According to DFT-r2SCAN, SrH2 (space group P63/mmc) has a bulk modulus of 41 GPa. Experiment gives SrH2 (P63/mmc) a bulk modulus of 42.4 GPa (extrapolated to zero pressure from above about 7 GPa, at room temperature, by x-ray diffraction under compression, on a powder).